First-principles data

zinc blende aluminum phosphide (space group F-43m) by PET-OMat-S+D3(BJ) (machine-learned potential) -> volume 20.3 Å³/atom
CdHgZnTe3 (space group P3m1) by PBEsol -> volume 32.2 Å³/atom
ordered SnTe0.5Se0.5 (space group P4/mmm) by PBEsol -> bulk modulus 52 GPa
wurtzite zinc oxide, -2.4% biaxial strain in the (0001) plane by PBE -> energy relative to the unstrained cell 9.804 meV/atom, mean in-plane stress, positive in tension -5.245 GPa
NbRuPtAl (space group P4mm) by PBEsol -> formation energy -0.65 eV/atom
TaRu2Al (space group P4/mmm) by r2SCAN (remark: without LO-TO splitting) -> highest zone-center phonon frequency 368 cm-1
cesium hexachlorogermanate (space group Fm-3m) by PBEsol (remark: without LO-TO splitting) -> highest zone-center phonon frequency 295 cm-1
AlB2-type TiB2 (space group P6/mmm), -4.5% biaxial strain in the (0001) plane by r2SCAN -> resistivity from phonons at 300 K (in the basal plane) 4.433 μΩ cm, resistivity from phonons at 300 K (along c) 5.125 μΩ cm, electron-phonon coupling constant λ 0.103, electrons' mean free path at 300 K 49.87 nm; vs experiment: unstrained TiB2 (P6/mmm): resistivity 7 μΩ cm, resistivity 6.5 μΩ cm (single crystal, along c, 293 K)
B2 YZn (space group Pm-3m) by PET-OMAD-S (machine-learned potential) -> shear modulus (Hill average) 30.31 GPa, Young's modulus (Hill average) 77.68 GPa, elastic constant C11 83.13 GPa, elastic constant C12 47.39 GPa, elastic constant C44 43.17 GPa, Poisson's ratio (Hill average) 0.282; vs experiment: C11 99.7 GPa (single crystal, single-crystal measurement), C12 46.5 GPa (single crystal, single-crystal measurement), C44 47.3 GPa (single crystal, single-crystal measurement)
tantalum phosphide (space group I4_1md) by PBE -> volume 15.9 Å³/atom
Li2AuIn (space group F-43m) by revTPSS -> density of states within about 0.2 eV of the Fermi level 0.299 states/eV per atom, mean Fermi velocity 10.82 10⁵ m/s
RuCuAl2 (space group P4/mmm) by PET-OMat-S (machine-learned potential) -> lowest optical phonon at the zone centre (negative if imaginary) 141.0 cm⁻¹
ordered In0.25Al0.75As (space group R3m) by rSCAN -> hole mass (harmonic mean over directions) 0.250 m_e
GaAlAs2 (space group P3m1), at 4 GPa by PET-OMat-S+D3(BJ) (machine-learned potential) -> volume 21.7 Å³/atom
ordered Cd0.5Zn0.5S (space group P-4m2), on the lattice of CdZnSe2 by PBEsol -> mean distance to the nearest neighbour 2.499 Å, mean distance from the S site to its 4 nearest neighbours 2.540 Å
copper iodide (space group Cmcm) by PBE -> formation energy 0.02 eV/atom; vs experiment: CuI (F-43m): formation enthalpy -67.8 kJ/mol, or -0.351 eV/atom (298.15 K)